As measured, Zn2As2O7 (C2/c) at ambient pressure has a volume of 12.13 Å³/atom (240 K, diffraction). According to PBE, Zn2As2O7 in C2/m (at 3 GPa) has a V/N of 12 Å³/atom.
At the PBEsol level, orthorhombic ZnB4Pb in Pmmm, #47 shows a V/N of 11 Å³/atom.
At the PBEsol level, trigonal Ga<sub>6</sub>Al<sub>2</sub>P<sub>7</sub>As in P3m1 shows a V/N of 20 Å³/atom.
Experimentally, AlN (P63mc) has a volume of 10.43 Å³/atom (diffraction). At the MACE-MPA-0 (machine-learned potential) level, B1 AlN shows a V/N of 8 Å³/atom.
Experimentally, AlTaO4 (C2/m) at ambient pressure has a volume of 11.73 Å³/atom (diffraction). At the PBEsol level, orthorhombic AlTaO<sub>4</sub> in Cmc2<sub>1</sub> (at 10 GPa) shows a V/N of 11 Å³/atom.
According to PBEsol, CoNiSi4 in R-3m (+1% biaxial strain in the (0001) plane) has a V/N of 13 Å³/atom.
According to vdW-DF-cx, tetragonal NaCdSb in P4/nmm has a V/N of 27 Å³/atom.
At the PBEsol level, Sc2AlN3 in P-3m1 shows a V/N of 10 Å³/atom.
In the lab, unstrained SiO2 (C2221) shows a volume of 15.08 Å³/atom (diffraction). At the r2SCAN level, orthorhombic SiO<sub>2</sub> in C222<sub>1</sub> (+1% uniaxial strain along [001]) shows a V/N of 15 Å³/atom.
According to GFN1-xTB (tight binding), monoclinic SnSi<sub>3</sub>CGe<sub>3</sub> in Cm (+1% biaxial strain in the (100) plane) has a V/N of 21 Å³/atom.
At the PBEsol level, tetragonal NiAg<sub>2</sub>Al<sub>3</sub> in P4/mmm shows a V/N of 15 Å³/atom.
Measurements on BiI3 (R-3) find a volume of 42.23 Å³/atom (diffraction). At the PBE+D3 level, rhombohedral BiI3 in R-3 shows a V/N of 44 Å³/atom.
At the PET-OMat-S (machine-learned potential) level, KMoAsCl2 in P-6m2 shows a V/N of 27 Å³/atom.
As measured, unstrained Si (Fd-3m) has a volume of 20.02 Å³/atom (298 K, diffraction). According to rSCAN, hexagonal diamond Si (+0.8% uniaxial strain along [0001]) has a V/N of 20 Å³/atom.
At the PBEsol level, orthorhombic CrNO<sub>4</sub> in Cmcm shows a V/N of 14 Å³/atom.
As measured, unstrained CaS (Fm-3m) has a volume of 23.03 Å³/atom (diffraction). According to PBE, rock salt CaS in Fm-3m (+0.75% biaxial strain in the (001) plane) has a V/N of 24 Å³/atom.